Simulation summary

| compound | symmetry | case | observed | functional | remark | result |
|---|---|---|---|---|---|---|
| HfZrSi2 | P21/m | +1% biaxial strain in the (001) plane | - | PBE | - | unit cell dimension a 5.339 Å; b lattice parameter 3.838 Å; length of lattice vector c 6.905 Å; ρ_calc 7.649 g cm⁻³; avg. NN distance rNN 2.616 Å; shortest Zr–X distance (X in the first shell) 2.733 Å |
| scandium lead tantalum oxide ScPb2TaO6 | Pmm2 | ε_[001] = +1%, uniaxial | - | PBE | - | unit cell dimension a 4.037 Å; b lattice parameter 8.176 Å; length of lattice vector c 4.323 Å; ρ_calc 8.570 g cm⁻³; avg. NN distance rNN 2.058 Å; shortest Sc–X distance (X in the first shell) 2.006 Å |
| bismuth cobalt nickel oxide Bi2CoNiO6 | P4mm | - | - | rev-vdW-DF2 | - | unit cell dimension a 3.712 Å; length of lattice vector c 8.426 Å; ρ_calc 9.035 g cm⁻³; avg. NN distance rNN 1.983 Å; shortest Co–X distance (X in the first shell) 1.831 Å; d_max from Co to its first coordination shell 1.881 Å |
| NaSbO2 | P4mm | +2% biaxial strain in the (110) plane | - | PBEsol | doubtful | unit cell dimension a 3.933 Å; length of lattice vector c 3.991 Å; ρ_calc 4.755 g cm⁻³ |
| Mn2Fe3Co3 intermetallic | Pmm2 | ε_[100] = +3.6%, uniaxial | - | PBEsol | doubtful | unit cell dimension a 2.520 Å; b lattice parameter 7.749 Å; length of lattice vector c 4.184 Å; ρ_calc 9.232 g cm⁻³; avg. NN distance rNN 2.388 Å; shortest Fe–X distance (X in the first shell) 2.371 Å |
| Ti4Ir7Co | C2/m | at 10 GPa | - | PBEsol | - | unit cell dimension a 8.481 Å; b lattice parameter 5.042 Å; length of lattice vector c 8.718 Å; ρ_calc 15.17 g cm⁻³; avg. NN distance rNN 2.560 Å; shortest Ir–X distance (X in the first shell) 2.367 Å |
| Li5SbO5 | C2/m | ε_[001] = -3%, uniaxial | Li5SbO5 (C2/m): a = 9.724, b = 3.984, c = 5.792 Å (powder neutron diffraction, on the paper's own axes) | PBEsol | - | unit cell dimension a 9.683 Å; b lattice parameter 4.040 Å; length of lattice vector c 5.631 Å; ρ_calc 3.746 g cm⁻³; avg. NN distance rNN 1.949 Å; shortest Li–X distance (X in the first shell) 1.913 Å |
| HfPtS4 | P2/m | -1.2% biaxial strain in the (100) plane | - | PBE+D3(BJ) | - | unit cell dimension a 5.691 Å; b lattice parameter 3.546 Å; length of lattice vector c 5.792 Å; ρ_calc 7.133 g cm⁻³; avg. NN distance rNN 2.437 Å; shortest S–X distance (X in the first shell) 2.409 Å |